Simulation summary

With r²SCAN, we obtain for LaMgAl2 in I4_1/amd a volume of 24.8 Å³/atom.
Calculations on Sr2ZnBi2 in Pmmn with r²SCAN yield a volume of 33.9 Å³/atom.
Calculations on ScMn6Ga4Sn2 in P6/mmm with r²SCAN yield a volume of 16.4 Å³/atom.
With r2SCAN+rVV10, we obtain for Pb3Bi2Te6 in R-3m a volume of 34.5 Å³/atom.
Calculations on RbSnAs in P6_3mc with optB86b-vdW yield a volume of 33.5 Å³/atom.
With r²SCAN, we obtain for CaLuPd6Ge in P2_1/m a volume of 17.6 Å³/atom.
With GGA-PBE, we obtain for UMgCoIr5 in P4/mmm a volume of 15.3 Å³/atom.
Calculations on Y2RuGa6 in Fm-3m with rev-vdW-DF2 yield a volume of 18.5 Å³/atom.
Calculations on PtI2 in R-3 with r2SCAN+rVV10 yield a volume of 33.3 Å³/atom.
When Cu2P2O7 (C2/m) is measured, the volume is 10.91 Å³/atom (diffraction). With GGA-PBEsol, we obtain for beta-Cu2P2O7 a volume of 11.1 Å³/atom.
With r²SCAN, we obtain for Hf4Mn5Fe3 in Amm2 a volume of 15.2 Å³/atom.
With GGA-PBE, we obtain for Cd3Mn5O12 in P1 a volume of 11.2 Å³/atom.